First-principles data

Task: estimate the r2SCAN meta-GGA result for Pb2 S3 Sn1 (space group I4/mmm, no. 139).
Answer: formation energy -0.6 eV/atom

Task: estimate the DFT (PBEsol) result for Be (space group P6$_3$/mmc, no. 194).
Answer: volume 8 Å³/atom
In experiments on Be (P63/mmc), the volume is 8.11 Å³/atom (diffraction).